When L12 Ni3Sn (Pm-3m) (-0.8% uniaxial strain along [001]) is calculated with GGA-PBEsol, the lowest zone-center optical phonon frequency (negative if imaginary) is 146.4 cm⁻¹.
When MoIr<sub>2</sub>Si<sub>2</sub> (No. 164) is calculated with DFT-LDA, the electronic density of states near the Fermi level (within about 0.2 eV) is 0.793 states/eV per atom.
Measurements on Cu2SiS3 (Cc) find a band gap of 2.56 eV (powder). When Cu<sub>2</sub>SiS<sub>3</sub> (No. 44) is calculated with HSEsol, the theoretical band gap is 1.2 eV.
We ran TPSS on YScCuIn (No. 216) and found that its ΔH<sub>f</sub> is -0.3 eV atom⁻¹.
We ran GGA-PBEsol on SrS<sub>3</sub> (No. 41) and found that its theoretical E<sub>g</sub>^dir is 0.851 eV.
We ran PET-OMat-S (machine-learned potential) on CdZn<sub>2</sub>Te<sub>3</sub> (No. 157) and found that its modulus of rigidity (Hill average) is 18.21 GPa, its Hill-averaged Young's modulus is 47.30 GPa, its stiffness matrix element C11 is 64.50 GPa, its stiffness matrix element C12 is 30.14 GPa, its stiffness matrix element C13 is 21.40 GPa and its stiffness matrix element C33 is 77.84 GPa.
We ran AM05 on ZrPd (No. 129) (remark: doubtful) and found that its average Fermi velocity is 2.845 10⁵ m/s.
In the lab, K2SiH6 (Fm-3m) shows a = 7.843 Å (powder X-ray diffraction). When K2SiH6 (Fm-3m) is calculated with HSE, the unit-cell parameter a is 7.812 Å, the density is 1.565 g cm⁻³ and the mean nearest-neighbour (NN) spacing is 1.867 Å.
In experiments on unstrained CdTe (F-43m), the volume is 34.01 Å³/atom (diffraction). We ran r²SCAN on zinc blende CdTe (+4.5% strain applied along the [110] axis) and found that its V/N is 36 Å^3/atom.
When In<sub>5</sub>As<sub>4</sub>Sb (No. 119) (+1.6% strain applied along the [001] axis) is calculated with SOGGA (remark: without LO-TO splitting), the maximum zone-center phonon frequency (no LO-TO splitting) is 219 cm⁻¹.
We ran GGA-PBEsol on InGaTe<sub>2</sub> (No. 140) and found that its lowest zone-center optical phonon frequency (negative if imaginary) is -41.31 cm⁻¹.
When HfSSe (No. 164) is calculated with rVV10 (remark: without LO-TO splitting), the maximum zone-center phonon frequency (no LO-TO splitting) is 304 cm⁻¹.